Computed values

Within PBE, NbHf2Sc [No. 25] (under biaxial strain of +0.75% in the (001) plane) is found to have a cell volume per atom of 22 Å³ per atom.
Within PBEsol, ZnCdF4 [No. 65] (at 9 GPa) is found to have a cell volume per atom of 12 Å³ per atom.
NbVCB [No. 160] was studied in LDA, where its cell volume per atom equals 10 Å³ per atom.
As measured, Co2Si (Pnma) has a volume of 10.89 Å³/atom (diffraction). Co2Si [P63/mmc] was studied in GFN1-xTB (tight binding), where its cell volume per atom equals 11 Å³ per atom.
Experimentally, unstrained In2Ge2O7 (C2/m) has a volume of 12.73 Å³/atom (300 K, diffraction). thortveitite-type In2Ge2O7 ([001] axis strained uniaxially by +0.5%) was studied in PBEsol, where its cell volume per atom equals 13 Å³ per atom.
Sn2GeSi2 [No. 160] was studied in MACE-MPA-0 (machine-learned potential), where its cell volume per atom equals 26 Å³ per atom.
In the lab, unstrained InCuTe2 (I-42d) shows a volume of 29.33 Å³/atom (diffraction). Within PBEsol, InCuTe2 [No. 160] (under biaxial strain of -1.6% in the (0001) plane) is found to have a cell volume per atom of 29 Å³ per atom.
Experiment gives LiRbS (P4/nmm) a volume of 23.67 Å³/atom (diffraction). LiRbS [No. 194] was studied in r2SCAN, where its cell volume per atom equals 25 Å³ per atom.
Experiment gives InNaS2 (R-3m) a volume of 20.76 Å³/atom (diffraction). Within PBEsol, InNaS2 [No. 166] is found to have a cell volume per atom of 21 Å³ per atom.
PbZnPdRu [No. 99] (under biaxial strain of +0.8% in the (001) plane) was studied in PBE, where its cell volume per atom equals 17 Å³ per atom.
Within PW91, Zn3MgO4 [No. 8] ([001] axis strained uniaxially by +3%) is found to have a cell volume per atom of 12 Å³ per atom.
Al2NAs [R3m] was studied in LDA, where its cell volume per atom equals 15 Å³ per atom.